Measurements on Cu2CdSiS4 (Pmn21) at ambient pressure find a volume of 19.24 Å³/atom (diffraction). Cu2CdSiS4 (Pmn21) (at 2.5 GPa) was studied in PET-OMat-S (machine-learned potential), where its volume equals 18.9 Å³ per atom.
Ti7C2N5 (C2/m) (at 4 GPa) was studied in LDA, where its density of states within about 0.4 eV of the Fermi level equals 0.350 states/eV per atom.
Measurements on C8H6Br4 (P-1) at ambient pressure find a volume of 14.70 Å³/atom (100 K, diffraction). Within PET-OMAD-S+D3(BJ) (machine-learned potential), C8H6Br4 (P-1) (at 8 GPa) is found to have a volume of 10.4 Å³ per atom.
Within PBEsol, CaMoO3 (I4/mcm) (on the lattice of SrMoO3) is found to have a density of states within about 0.4 eV of the Fermi level of 0.484 states/eV per atom.
Within MACE-MPA-0 (machine-learned potential), tetragonal MnCoNbSi₂ (I4̄m2) (remark: not the ground state) is found to have a shear modulus (Hill average) of 86.71 GPa, a Young's modulus (Hill average) of 225.4 GPa, an elastic constant C11 of 273.2 GPa, an elastic constant C12 of 135.8 GPa, an elastic constant C13 of 151.5 GPa and an elastic constant C33 of 266.3 GPa.
tetragonal LuGaH₄F₂ (I4/mmm) was studied in HSE06, where its mean electron effective mass equals 0.36 electron masses.
Within SCAN0, tetragonal ordered ZnS₀.₂₅Se₀.₂₅Te₀.₅ (P4̄m2) is found to have a computed band gap of 2.81 eV.
Cu7Ag (Fm-3m) was studied in EAM (force field), where its shear modulus (Hill average) equals 20.90 GPa, its Young's modulus (Hill average) equals 59.07 GPa, its elastic constant C11 equals 121.5 GPa, its elastic constant C12 equals 108.6 GPa, its elastic constant C44 equals 43.50 GPa and its Poisson's ratio (Hill average) equals 0.413.
monoclinic ordered Mg₀.₇₅Zn₀.₂₅Se₀.₇₅Te₀.₂₅ (Pm) was studied in evGW@r2SCAN, where its computed band gap equals 3.82 eV.
Within LDA, cubic Rb₂HgF₆ (Fm3̄m) is found to have a formation energy of -1.95 eV per atom.
Within HSE12s, tetragonal KHg₄Bi₃ (P4/mmm) (-4.5% biaxial strain in the (001) plane) is found to have a computed band gap of 0.00 eV.
cubic Ca₆Si₂NF (Fm3̄m) was studied in PET-MAD-S 1.6 (machine-learned potential) (remark: without LO-TO splitting), where its highest zone-center phonon frequency equals 477 cm⁻¹.